Computed values

HSE predicts that RbMgSbBr6 [P312] has a calculated max. energy gap near E_F of 3.794 eV and a calculated ε(lowest unoccupied) − ε(highest occupied) of 3.794 eV.
HSE gives HfGe3Si2N8 [R3m] a calculated max. energy gap near E_F of 3.047 eV and a calculated ε(lowest unoccupied) − ε(highest occupied) of 3.047 eV.
r2SCAN+rVV10 predicts that a Si_O center in AgNCO [Cmcm] (8.33% Si) has a calculated max. energy gap near E_F of 0.555 eV and a calculated ε(lowest unoccupied) − ε(highest occupied) of 0.342 eV. Experiment gives undoped AgNCO (Cmcm) an optical gap of 4.0 eV (optical).
HSE predicts that TlIO3 [R3m] has a calculated max. energy gap near E_F of 3.795 eV and a calculated ε(lowest unoccupied) − ε(highest occupied) of 3.795 eV.
HSE predicts that a Bi_Se center in MnSe [P4/nmm] (1 in 16) has a calculated max. energy gap near E_F of 1.385 eV and a calculated ε(lowest unoccupied) − ε(highest occupied) of 0.000 eV. As measured, undoped MnSe (NaCl type, Fm-3m) has a band gap of 2.5 eV.
HSE12 predicts that a Zr_Lu center (site 2 of 2) in Lu2ZnO4 [C2/m] (1 in 8) has a calculated max. energy gap near E_F of 2.629 eV, a calculated ε(lowest unoccupied) − ε(highest occupied) of 1.244 eV, a total spin moment m_s of the cell of 1 Bohr magnetons and a largest single-site spin moment (m_max) of 0.070 Bohr magnetons.
DD-r2SCANH gives a Nb_Hf center (site 1 of 2) in Pb3Hf2TiO9 [P3m1] (1 in 4) a calculated max. energy gap near E_F of 3.337 eV, a calculated ε(lowest unoccupied) − ε(highest occupied) of 0.000 eV, a total spin moment m_s of the cell of 1 Bohr magnetons and a largest single-site spin moment (m_max) of 0.440 Bohr magnetons.
HSE predicts that a Va_Se^{×} center in HgZnSe2 [P-4m2] (32-atom cell) has a calculated max. energy gap near E_F of 1.658 eV and a calculated ε(lowest unoccupied) − ε(highest occupied) of 1.658 eV.
r2SCAN+rVV10 gives Y2CN2O2 [P-3m1] a calculated max. energy gap near E_F of 4.263 eV and a calculated ε(lowest unoccupied) − ε(highest occupied) of 4.263 eV.
TASK gives a Sr_Ac center in Li2AcBS4 [I-42m] (1 in 4) a calculated max. energy gap near E_F of 3.271 eV and a calculated ε(lowest unoccupied) − ε(highest occupied) of 0.000 eV.
HSE03 predicts that a P_O center (3-fold site) in a sheet of PdSeO3 (1 in 18) has a calculated max. energy gap near E_F of 1.800 eV, a calculated ε(lowest unoccupied) − ε(highest occupied) of 1.800 eV, a total spin moment m_s of the cell of 1 Bohr magnetons and a largest single-site spin moment (m_max) of 0.168 Bohr magnetons.
RS-DDH gives Ag4Br3I [I-42m] a calculated max. energy gap near E_F of 2.794 eV and a calculated ε(lowest unoccupied) − ε(highest occupied) of 2.794 eV. Experimentally, AgBr0.75I0.25 (alloy, Fm-3m) has a band gap of 2.45 eV (4.2 K, analysis of the indirect optical absorption edge).
HSE gives a Ti_Sc center in K3ScCl6 [R-3] (1 in 4) a calculated max. energy gap near E_F of 2.877 eV, a calculated ε(lowest unoccupied) − ε(highest occupied) of 2.877 eV, a total spin moment m_s of the cell of 1 Bohr magnetons and a largest single-site spin moment (m_max) of 0.881 Bohr magnetons.
GGA-PBEsol predicts that a Va_Lu^{×} center in RbLuO2 [P63/mmc] (32-atom cell) has a calculated max. energy gap near E_F of 3.407 eV and a calculated ε(lowest unoccupied) − ε(highest occupied) of 0.000 eV.
DSH predicts that MgCdHgS3 [Cm] has a calculated max. energy gap near E_F of 2.446 eV and a calculated ε(lowest unoccupied) − ε(highest occupied) of 2.446 eV.
GGA-PBEsol gives a Ti_V center in CaV2O6 [C2/m] (1 in 6) a calculated max. energy gap near E_F of 2.630 eV and a calculated ε(lowest unoccupied) − ε(highest occupied) of 0.217 eV.
DD-r2SCANH predicts that P substituting for O (site 1 of 7) in Y3TaO7 [P-1] (1 in 28) has a calculated max. energy gap near E_F of 2.765 eV, a calculated ε(lowest unoccupied) − ε(highest occupied) of 2.765 eV, a total spin moment m_s of the cell of 1 Bohr magnetons and a largest single-site spin moment (m_max) of 0.509 Bohr magnetons.
GGA-PBEsol gives RbBrCl2 [R-3m] a calculated max. energy gap near E_F of 2.276 eV and a calculated ε(lowest unoccupied) − ε(highest occupied) of 2.276 eV.
HSE predicts that Au substituting for Mg (site 2 of 2) in Mg2Cd4SeTe5 [Pmm2] (1 in 4) has a calculated max. energy gap near E_F of 1.350 eV and a calculated ε(lowest unoccupied) − ε(highest occupied) of 0.000 eV.
GW (G0W0@r2SCAN) gives a Sn_Ge^{×} center (next to 4 Si) in SnSi5Ge6 [P2] (24-atom cell) a calculated max. energy gap near E_F of 0.851 eV and a calculated ε(lowest unoccupied) − ε(highest occupied) of 0.851 eV.
DD-RSH-CAM gives a Zn_C center in CN [Pnnm] (1 in 16) a calculated max. energy gap near E_F of 3.446 eV and a calculated ε(lowest unoccupied) − ε(highest occupied) of 3.446 eV.
LDA gives InAlS2 [Ima2] a calculated max. energy gap near E_F of 1.241 eV and a calculated ε(lowest unoccupied) − ε(highest occupied) of 1.241 eV.
TM predicts that InGa5AlAs7 [R3m] has a calculated max. energy gap near E_F of 0.490 eV and a calculated ε(lowest unoccupied) − ε(highest occupied) of 0.490 eV.
BEEF-vdW gives a neutral K vacancy (8-fold site) in K2P3 [Fddd] (40-atom cell) a calculated max. energy gap near E_F of 1.125 eV and a calculated ε(lowest unoccupied) − ε(highest occupied) of 0.000 eV.